MgScAlO4 (R3m, rhombohedral), +1.5% (0001) biaxial strain | PBEsol | volume: 11 Å3/atom
MgCu2-type ScAl2 | r2SCAN | density of states within about 0.2 eV of the Fermi energy: 0.579 states/eV per atom
ZrTa3Si4 (Pm, monoclinic) | LAK | volume: 16 Å3/atom
Al2PAs (P3m1, trigonal) | GFN1-xTB (tight binding) | volume: 21 Å3/atom
yttrium orthoaluminate (R32, rhombohedral) | PBE (remark: doubtful) | harmonic mean of the directional hole effective masses: 1.708 m_e
Ru2Al9 (P21/c) | SevenNet-0 (machine-learned potential) | incompressibility: 74 GPa
Ge2SSe, sheet, +2% uniaxial strain along a shortest lattice vector | PBEsol | lowest zone-centre optic mode frequency (negative when imaginary): 61.67 cm⁻¹
WMo (Cmmm), -2% biaxial strain in the (010) plane | PET-OMat-S (machine-learned potential) | lowest zone-centre optic mode frequency (negative when imaginary): 157.6 cm⁻¹
Li2BiSbO6 (P4/m, tetragonal), P = 9 GPa | PBE | volume: 12 Å3/atom
ThAu (Cmcm, orthorhombic), -1.5% (001) biaxial strain | r2SCAN | volume: 26 Å3/atom
ZrHfSe4 (P-4m2, tetragonal) | CHGNet 0.3.0+D3(BJ) (machine-learned potential) | volume: 23 Å3/atom
In2AsP (P-4m2, tetragonal), -2.4% (001) biaxial strain | PET-OMAD-S (machine-learned potential) (remark: without LO-TO splitting) | ω_max(Γ): 307 cm⁻¹
TiWAl2Co2 (P-4m2, tetragonal) | PBE | magnetization M: 0.1 μB/atom
magnesium metasilicate (C2/m, monoclinic), +2% (001) biaxial strain | PBEsol | electron effective mass m*: 0.38 m_e
TaO2F (P4/mmm), -3.6% uniaxial strain along [001] | PET-MAD-S 1.6 (machine-learned potential) | volume: 15 Å3/atom
VSnS2Se2 (P3m1, trigonal) | LDA (remark: doubtful) | density of states within about 0.2 eV of the Fermi energy: 0.293 states/eV per atom | spin polarization around the Fermi energy: 66.98 %
TiWVN3 (Imm2, orthorhombic) | LAK | density of states within about 0.2 eV of the Fermi energy: 0.574 states/eV per atom
FePtPdNi (Pmmm, orthorhombic) | PBE | E_f: -0.1 eV/atom
Hf5TaN6 (Amm2, orthorhombic), +0.8% (001) biaxial strain | SevenNet-0 (machine-learned potential) | volume: 12 Å3/atom
sodium niobate (R3m, rhombohedral), [1-100]–[11-20] shear strain: +4.5% | PBEsol | avg. NN distance rNN: 2.009 angstrom | d_min(Nb–first shell): 1.863 angstrom | largest Nb–ligand distance in the first coordination shell: 2.145 angstrom
Au2Te2Se, sheet, on the lattice of Bi2Te2Se | PBE (remark: doubtful) | density of states within about 0.2 eV of the Fermi energy: 0.676 states/eV per atom
dizirconium silicide (I4/mcm, tetragonal) | PBE | ρ: 6.002 g/cc | avg. NN distance rNN: 2.769 angstrom | lattice parameter along the a axis: 6.627 angstrom | cell parameter along the c axis: 5.306 angstrom | average Si-site bond length (10 nearest neighbors): 2.792 angstrom [experiment: density = 6 g/cm³ (C16), a = 6.609, c = 5.298 Å (C16)]
MgCd2S3 (P6_3mc, hexagonal), -2% (10-10) biaxial strain | r2SCAN | volume: 24 Å3/atom
WMoS2Se2 (P-6m2), -3% biaxial strain in the (0001) plane | r2SCAN | theoretical Eg: 1.0 eV [experiment: WMoS2Se2 (alloy, P63/mmc): optical gap = 1.74 eV (nanostructure, UV-Vis absorbance)]